SCAN run on KTaO3 (space group Pm-3m) finished: electron effective mass = 0.42 mₑ; vs expt.: electron mass 0.8 m_e (perovskite, density-of-states, Seebeck coefficient)
r2SCAN run on c-BN, ε_biax = -0.5% in the (111) plane finished: electron effective mass = 0.38 mₑ
revPBE run on hexagonal diamond Si (space group P63/mmc), at 4 GPa finished: electron effective mass = 0.28 mₑ; vs expt.: Si (phase not stated) at ambient pressure: electron mass 0.19 m_e (lowest value of the anisotropic mass)
PBEsol run on Ga2AlSb3 (space group I-4m2) finished: electron effective mass = 0.03 mₑ
vdW-DF2 run on tetragonal PbTiO3, ε_biax = -2% in the (001) plane (remark: doubtful) finished: electron effective mass = 0.94 mₑ
r2SCAN run on NaN3 (space group R-3m), +2% uniaxial strain along [0001] finished: electron effective mass = 1.49 mₑ
PBEsol run on MgGeN2 (space group P3m1) (remark: doubtful: the gap is so narrow that the bands may be inverted) finished: electron effective mass = 0.11 mₑ
mBJ run on ceria (CeO2) (space group Fm-3m), ε_biax = +1.5% in the (001) plane (remark: doubtful) finished: electron effective mass = 4.41 mₑ
PBEsol run on GaAl2PSb2 (space group Cm) finished: electron effective mass = 0.22 mₑ
PBEsol run on ZnCd3Se4 (space group Cm) finished: electron effective mass = 0.06 mₑ
PBE+D3 run on Ga2AlP3 (space group P3m1) finished: electron effective mass = 0.40 mₑ
PBEsol run on ordered CdTe0.25S0.75 (space group Cm) finished: electron effective mass = 0.08 mₑ
LDA run on ZnO, ε_biax = +1.2% in the (0001) plane finished: electron effective mass = 0.15 mₑ; vs expt.: unstrained ZnO (P63mc): electron mass 0.24 mₑ
rev-vdW-DF2 run on ScAgSe2 (space group P-3m1), ε_biax = +1.5% in the (0001) plane finished: electron effective mass = 0.61 mₑ
GLLB-SC run on magnesite (MgCO3) (space group R-3c) finished: electron effective mass = 2.10 mₑ
PBEsol+D3(BJ) run on KLaO2 (space group R-3m) finished: electron effective mass = 0.83 mₑ
LAK run on 2H-AlP finished: electron effective mass = 0.34 mₑ
PBEsol run on GaBP2 (space group P-4m2) (remark: doubtful: the gap is so narrow that the bands may be inverted) finished: electron effective mass = 0.25 mₑ
PBE run on ScAl2N3 (space group P3m1), uniaxial [0001] strain of +2% finished: electron effective mass = 1.25 mₑ
LDA run on cristobalite-like BPO4, ε_biax = +1.5% in the (001) plane finished: electron effective mass = 0.67 mₑ
LDA run on Cs2AgBiCl6 double perovskite (space group Fm-3m), under an applied pressure of 1 GPa finished: electron effective mass = 0.36 mₑ
LDA run on KCl finished: electron effective mass = 0.41 mₑ; vs expt.: electron mass 0.922 m_e (polaron mass, cyclotron resonance)
r2SCAN run on LiAsCl6 (space group R-3) (remark: doubtful) finished: electron effective mass = 1.17 mₑ
r2SCAN run on dolomite (CaMgC2O6), -3% biaxial strain parallel to (0001), zero out-of-plane strain (remark: doubtful) finished: electron effective mass = 2.26 mₑ
SCAN run on KSe3Br (space group R3m) (remark: doubtful) finished: electron effective mass = 6.22 mₑ
PBEsol run on BeZnS2 (space group P63mc) finished: electron effective mass = 0.40 mₑ
PBEsol run on GaAs, ε_biax = -1.5% in the (111) plane finished: electron effective mass = 0.03 mₑ; vs expt.: unstrained GaAs (zinc blende, F-43m): electron mass 0.067 m_e (literature value)
GLLB-SC run on antifluorite Li2Se finished: electron effective mass = 0.39 mₑ
PBEsol run on B1 SrS finished: electron effective mass = 0.40 mₑ
LDA run on ZnTe, ε_biax = -3.6% in the (001) plane finished: electron effective mass = 0.08 mₑ; vs expt.: unstrained ZnTe (F-43m): electron mass 0.12 m_e (weighted average over directions)
PBE run on delafossite LaCuO2 finished: electron effective mass = 0.70 mₑ
RPBE run on Al2AsSb (space group P-4m2), at 3 GPa finished: electron effective mass = 0.18 mₑ